Formula  Space group  Theory  V/N [Å3/atom]  experiment
orthorhombic Cu1 Ni2 Sn1  #40  SevenNet-0 (machine-learned potential)  13.3  Cu1 Ni2 Sn1 (Fm-3m): volume = 13.05 Å³/atom (diffraction)
monoclinic ordered ZnS0.5Se0.5  #8  GGA-PBEsol  20.7  -
SrCa3O4  C2/m  MACE-MPA-0+D3(BJ) (machine-learned potential)  14.6  -
rhombohedral In1 O6 Sc2 Y1  #146  SevenNet-l3i5 (machine-learned potential)  12.9  -
Ni2Cu3  C2/m  GGA-PBE  11.5  -
TiGe2O6  C2  MACE-MPA-0 (machine-learned potential)  16.3  -
trigonal Al1 As3 Ga1 In1  #156  PET-OMAD-S (machine-learned potential)  24.6  -
bct carbon  #139  r2SCAN meta-GGA  5.9  C (Fd-3m): volume = 5.67 Å³/atom (323 K, diffraction)
monoclinic Ga4 S1 Se2 Te1  #8  r²SCAN+D3(BJ)-ATM  25.5  -
2H-molybdenum(IV) telluride  -  rev-vdW-DF2  25.6  volume = 24.96 Å³/atom (diffraction)
face-centered cubic actinium  -  PET-MAD-S 1.6 (machine-learned potential)  45.5  -
PbFCl-type CaFCl  -  r2SCAN meta-GGA  17.1  volume = 17.23 Å³/atom (diffraction)
tetragonal Cd3 S4 Te1 Zn2  #119  Stillinger-Weber (force field)  24.2  -
sinoite (disilicon dinitride oxide)  -  GGA-PBEsol  12.0  volume = 11.76 Å³/atom (diffraction)
monoclinic ordered MoSe0.5Te1.5  #6  PBE+D3(BJ)  23.2  -
tetragonal Al1 In2 N1 Sb2  #119  GGA-PBEsol  25.3  -